Benchmark for Ba2GaSe4 (P21/c)

Band gap. Experiment gives 1.63 eV (UV/vis/NIR diffuse reflectance). Calculations give 1.53 eV with LAK, on the r2SCAN+rVV10 structure, 1.30 eV with r2SCAN with spin-orbit coupling, on the r2SCAN+rVV10 structure, 1.19 eV with revTPSS, 1.91 eV with HSE06, 1.37 eV with r²SCAN, 1.89 eV with r2SCANh, on the r2SCAN+rVV10 structure, 1.33 eV with r2SCAN+D3, 1.03 eV with revPBE+D3, 1.09 eV with PBE, 4.68 eV with CAM-B3LYP, on the r2SCAN+rVV10 structure, 0.94 eV with vdW-DF-cx, 0.93 eV with rev-vdW-DF2, 2.73 eV with PBE0 and 0.99 eV with PBEsol.